When MgZnBr4 in C2/m is calculated with HSE06@PBE, the computed smallest direct gap is 4.595 eV.
When a (101)-oriented FeGe2 surface in I4/mcm (7.5 Å thick film) is calculated with PBE (remark: not the ground state; doubtful: it includes the strain energy of another functional's geometry), the surface energy is 1.0 J/m².
When Zn5SeTe4 in R3m is calculated with SevenNet-0 (machine-learned potential), the shear modulus (Hill average) is 16.49 GPa, the Young's modulus (Hill average) is 44.07 GPa, the elastic constant C11 is 70.03 GPa, the elastic constant C12 is 33.57 GPa, the elastic constant C13 is 29.77 GPa and the elastic constant C33 is 76.74 GPa.
We ran PBEsol on RuCoIr2Si8 in Cmmm and found that its volume is 14 Å³ per atom.
When CoSn2 in I4/mcm is calculated with LDA, the computed band gap is 0.0 eV.
We ran HSE06@PBE on a (100)-oriented tetragonal MgH2 surface (13.5 Å thick film) and found that its ionization energy is 6.9 eV.
When rhombohedral Sb2Se3 in R-3m is calculated with PBE+D3(BJ), the volume is 26 Å³ per atom. In experiments on Sb2Se3 (Pnma), the volume is 26.92 Å³/atom (diffraction).
We ran PBE0@PBE on a (101)-oriented tetragonal TlSe surface in I4/mcm (10.8 Å thick film) and found that its computed band gap is 2.0 eV. In the lab, bulk TlSe (I4/mcm) shows a band gap of 0.74 eV (298 K).
When a germanium-for-arsenic substitution (site 4 of 4) in GaAl4As4Sb in Cm (on 1 of 12 sublattice sites) is calculated with PBE+D3(BJ) (remark: doubtful: it includes the strain energy of another functional's geometry), the substitution energy is 1.4 eV.
We ran HSE06@PBE on a (11-20)-oriented ordered Mg0.5Cd0.5S surface in P3m1 (8.2 Å thick film) and found that its ionization energy is 7.0 eV.
We ran PBEsol on a (010)-oriented Hg2ZnTe3 surface in Imm2 (6.9 Å thick film) and found that its electron affinity is 4.0 eV.
When the (11-20) surface of AgSbSeTe in P3m1 (4.2 Å film) is calculated with MACE-MPA-0 (machine-learned potential), the surface energy is 0.1 J/m².
When a two-dimensional crystal of Ge3H is calculated with PBE+D3(BJ), the computed band gap is 0.5 eV.
We ran HSE06@PBE on a zinc-for-cadmium substitution in CdCl2 in C2/m (on 1 of 12 sublattice sites) and found that its computed widest gap near the Fermi level is 4.723 eV and its computed gap between filled and empty levels is 4.723 eV. Measurements on undoped CdCl2 (R-3m) find a band gap of 6.4 eV (single crystal, near-normal-incidence reflectance).
We ran LAK on a (100)-oriented SrLaGaO4 surface in I4mm (7.7 Å thick film) and found that its ionization energy is 4.8 eV.
We ran WC on a two-dimensional crystal of BiSbTa2Se8 and found that its computed band gap is 0.0 eV.
When Ti3Co3Si2Ge in P-6 is calculated with MACE-MPA-0 (machine-learned potential), the volume is 13 Å³ per atom.
When HfZrGeSiO8 in Pm is calculated with TASK, the hole mass (harmonic mean over directions) is 1.881 m_e.
When CoNi4Al5 in P4/m is calculated with EAM (force field), the elastic constant C44 is 118.1 GPa.
When a (101)-oriented HfNbO4 surface in P4/mmm (8.7 Å thick film) is calculated with PET-OMat-S (machine-learned potential), the surface energy is 0.9 J/m².
When a neutral N vacancy (site 1 of 3) in HfTi4N5 in R-3m (40-atom cell) is calculated with r2SCAN+SOC, the density of states within about 0.4 eV of the Fermi level is 0.398 states/eV per atom.
When an antimony-for-vanadium substitution in MoVS4 in P-6m2 (on 1 of 4 sublattice sites) is calculated with PBE+D3(BJ), the density of states within about 0.4 eV of the Fermi level is 0.330 states/eV per atom, the net spin moment of the cell is 0.006 μB and the largest spin moment on one atom is 0.002 μB.
When Cs2PbCdCl6 in P4/mmm is calculated with PBE (remark: doubtful: it includes the strain energy of another functional's geometry), the formation energy is -1.5 eV per atom.
We ran LDA on a (010) film of CoFe (about 12 Å thick ({110} on the underlying cubic axes)) and found that its density of states within about 0.2 eV of the Fermi level is 1.086 states/eV per atom, its spin polarisation near the Fermi level is -61.65 % and its largest spin moment on one atom is 2.735 μB.
When an arsenic-for-selenium substitution in a sheet of GaSe (on 1 of 18 sublattice sites) is calculated with PBE (remark: doubtful: the moment doesn't fit the electron count, so bands are partly filled on this k-mesh), the net spin moment of the cell is 0.500 μB and the largest spin moment on one atom is 0.082 μB.
We ran MACE-MPA-0 (machine-learned potential) on GdLuO3 in P3m1 and found that its formation energy is -3.7 eV per atom.
We ran LDA on a (11-20)-oriented AlGaO3 surface in R3c (7.3 Å thick film) and found that its mean distance to the nearest neighbour is 1.834 Å, its distance between the film's outermost nuclei is 6.764 Å and its shortest distance between two atoms is 1.744 Å.
When a two-dimensional crystal of SnSSe in P3m1 (thickness of 3 layers) is calculated with PBE+D3(BJ), the cleavage energy is 0.4 J/m².
When a (10-10)-oriented Al2InGaO6 surface in P-3m1 (5.4 Å thick film) is calculated with HSE06@PBE, the computed smallest direct gap is 3.443 eV.
We ran HSE06@PBE on a (010)-oriented BaSeS surface in Cc (4.9 Å thick film) and found that its computed smallest direct gap is 2.806 eV.
We ran PBEsol on CoNiGeSi in Pmn21 and found that its density of states within about 0.2 eV of the Fermi level is 0.355 states/eV per atom.
When an antimony-for-tin substitution (next to 4 Ge) in Sn2SiGe3 in P3m1 (on 1 of 8 sublattice sites) is calculated with PET-OMat-S (machine-learned potential), the substitution energy is 0.3 eV.